First-principles data

HSEsol predicts that orthorhombic BiMg$_{2}$O$_{2}$(PO$_{4}$) (space group Cmcm) has a calculated VBM–CBM gap of 5.0 eV.

DD-RSH-CAM with spin-orbit coupling predicts that tetragonal KTl$_{3}$Cl$_{4}$ (space group P4/mmm) has a calculated VBM–CBM gap of 3.6 eV.

an optimally tuned hybrid with spin-orbit coupling predicts that monoclinic YSiF$_{7}$ (space group P2$_{1}$) has a calculated VBM–CBM gap of 13.5 eV.

DFT-HSE06 predicts that tetragonal Cs$_{2}$TeI$_{4}$ (space group P4/mmm) has a calculated VBM–CBM gap of 1.9 eV.

DFT-HSE06 predicts that cubic Sr$_{2}$ZrSiO$_{6}$ (space group Fm$\bar{3}$m) has a calculated VBM–CBM gap of 5.4 eV.

DFT-HSE06 predicts that CsLaTe4 (space group P4/nbm) has a calculated VBM–CBM gap of 1.0 eV.

HSEsol predicts that orthorhombic Mg$_{2}$BeN$_{2}$ (space group Ibam) has a calculated VBM–CBM gap of 4.7 eV.

DFT-HSE06 predicts that rhombohedral GaMoO$_{3}$ (space group R$\bar{3}$) has a calculated VBM–CBM gap of 3.3 eV.

r2SCAN+U+rVV10 predicts that LiV2O5 (space group Cmc21) has a calculated VBM–CBM gap of 0.5 eV.

DFT-r2SCAN predicts that Be2B2O5 (space group Ima2) has a calculated VBM–CBM gap of 6.0 eV.

DFT-HSE06 predicts that rhombohedral CsAsF$_{6}$ (space group R$\bar{3}$m) has a calculated VBM–CBM gap of 8.2 eV.

DFT-HSE06 gives trigonal Ba$_{3}$Ag$_{3}$Bi$_{2}$Sb (space group P3m1) a calculated VBM–CBM gap of 0.1 eV.

DFT-HSE06 gives monoclinic Pm$_{6}$O$_{8}$(O$_{2}$) (space group C2/m) (remark: 4f levels left out) a calculated VBM–CBM gap of 5.0 eV.

DFT-r2SCAN gives cubic MnCoPtSi (space group F$\bar{4}$3m) a calculated VBM–CBM gap of 0.0 eV.

DFT-HSE06 predicts that AgCr2S4 (space group R3m) has a calculated VBM–CBM gap of 0.0 eV.

r2SCAN+D4 predicts that Cd(OH)2 (space group Imm2) has a calculated VBM–CBM gap of 1.8 eV. As measured, Cd(OH)2 (P-3m1) has a band gap of 4.45 eV (nanostructure, 40 nm, optical absorption).

DD-r2SCANH with spin-orbit coupling gives Mg2Cd2SeS3 (space group P-4m2) a calculated VBM–CBM gap of 3.3 eV.

DFT-r2SCAN gives hexagonal ErAs (space group P6$_{3}$/mmc) (remark: 4f levels left out) a calculated VBM–CBM gap of 0.0 eV.

TASK predicts that Cs2PdSb2 (space group Cmcm) has a calculated VBM–CBM gap of 1.3 eV.

DFT-HSE06 predicts that Cs2GeSe4 (space group C2/m) has a calculated VBM–CBM gap of 2.6 eV.

HSEsol predicts that rhombohedral Cs$_{2}$Pd$_{3}$Se$_{5}$ (space group R$\bar{3}$m) has a calculated VBM–CBM gap of 1.6 eV.

DFT-HSE06 gives K3MnH5 (space group #140) a calculated VBM–CBM gap of 4.1 eV.

DFT-HSE06 gives CdCO3 (space group R32) a calculated VBM–CBM gap of 4.6 eV.

DFT-HSE06 gives cubic perovskite BaGeO$_{3}$ a calculated VBM–CBM gap of 0.9 eV.